compound & symmetry & measured & method & computed Eg [eV] \\
\hline
CsNiCl3 & P6_3/mmc & optical gap = 3.51 eV (powder, diffuse reflectance) & r²SCANh & 3.66 \\